DFT results

Compound	Symmetry	Case	Functional	Remark	Result	lab value
rhombohedral AcCsSe2	R-3m, #166	-	PBEsol	-	volume per atom 37.3 Å3/atom	-
tetragonal InHg2CuTe4	I-42m, #121	-	HSE06	-	theoretical lowest direct band-gap energy E_dir 0.421 eV	-
orthorhombic NbTaZr2Ge2	Immm, #71	-	SCAN+rVV10	-	E_f -0.79 eV per atom	-
tetragonal ScY2ZnN	P4/mmm, #123	-	PET-OMAD-S (machine-learned potential)	-	minimum optical phonon frequency ω_min at the Γ point (imaginary modes negative) 102.9 cm⁻¹	-
hexagonal AuCaAs	P63mc, #186	-	PBEsol	-	E_f -0.88 eV per atom	-
monoclinic BiSc2S4	C2/m, #12	-	PET-OMat-S (machine-learned potential)	without LO-TO splitting	maximum zone-center phonon frequency (no LO-TO splitting) 310 cm⁻¹	-
hexagonal CuPdLa2Ge2	P-6m2, #187	-	LAK	-	E_f -0.83 eV per atom	-
tetragonal SnInAu	P42/mmc, #131	-	r²SCAN	-	room-temperature resistivity 13.5 μΩ cm	-
rhombohedral NiGeSb	R-3m, #166	-	SCAN	doubtful: it includes the strain energy of another functional's geometry	E_f -0.17 eV per atom	-
trigonal Ti2Ta2CN	P3m1, #156	-	PBEsol	-	minimum optical phonon frequency ω_min at the Γ point (imaginary modes negative) 44.42 cm⁻¹	-
RhCu3	Pmm2	-	r²SCAN	-	E_f 0.05 eV per atom	-
monoclinic Sn2TiSe6	C2/m, #12	(001) plane strained biaxially by -2%	optB88-vdW	-	electronic DOS in a window of about ±0.2 eV centered on the Fermi energy 0.350 states/eV per atom; strain energy 4.953 meV atom⁻¹; ⟨σ∥⟩ (tension positive) -1.557 GPa	-
orthorhombic tantalum pentoxide (Ta2O5)	Cmmm, #65	(100) plane strained biaxially by +2.4%	r²SCAN+rVV10	-	theoretical lowest direct band-gap energy E_dir 3.175 eV	unstrained Ta2O5 (Amm2): band gap = 4.0 eV (powder, diffuse reflectance)
Cr3W5	Im-3m	-	r²SCAN	-	volumetric mass density 15.60 g cm⁻³; mean nearest-neighbour distance 2.649 Å; a 6.118 Å; mean distance between the chromium site and the 8 closest atoms 2.649 Å	-
Fr6Se2IBr	P-6m2	-1% biaxial strain in the (0001) plane	r²SCAN	-	out-of-plane strain normal to (0001) 0.742 %	-
rhombohedral BiNa2RbBr6	R3, #146	-	PBEsol	-	volume per atom 34.1 Å3/atom	-
MgHgO2	R-3m	-	PBEsol+D3(BJ)	-	volume per atom 13.0 Å3/atom	-
WMoSn	I4/mmm	at 1.5 GPa	r²SCAN	-	a 3.188 Å; c-axis length 21.87 Å; volumetric mass density 11.91 g cm⁻³; mean nearest-neighbour distance 2.727 Å; shortest Sn nearest-neighbour distance 2.836 Å; longest Sn bond length in the first coordination shell 3.230 Å	-
tetragonal Sn2Co2Ba	I4/mmm, #139	-	SevenNet-l3i5 (machine-learned potential)	-	E_f -0.22 eV per atom	-
rhombohedral SnCdAsSb	R3m, #160	+1.5% strain applied along the [0001] axis	PBEsol	without LO-TO splitting	maximum zone-center phonon frequency (no LO-TO splitting) 218 cm⁻¹	-
orthorhombic V2CN	Amm2, #38	-	HSE06	-	E_f -0.60 eV per atom	-
monoclinic CaSr7As4	C2/m, #12	-	r²SCAN	-	volume per atom 32.2 Å3/atom	-
tetragonal ZnIr2Zr	P4/mmm, #123	(110) plane strained biaxially by +0.75%	HSE06	without LO-TO splitting	maximum zone-center phonon frequency (no LO-TO splitting) 220 cm⁻¹	-
monoclinic NbY2KO6	C2/m, #12	-	r²SCAN+D3(BJ)	doubtful: it includes the strain energy of another functional's geometry	E_f -3.36 eV per atom	-